Computed values

- CoTa2O6 (P42/mnm), spins ferromagnetic: DFT-PBEsol average volume per atom 11.3 Å^3/atom; vs measured: CoTa2O6 (P42/mnm): volume 11.43 Å³/atom (diffraction)
- trigonal FeCo4Ni (P3m1), -0.5% biaxial strain in the (0001) plane: SevenNet-0 (machine-learned potential) average volume per atom 10.8 Å^3/atom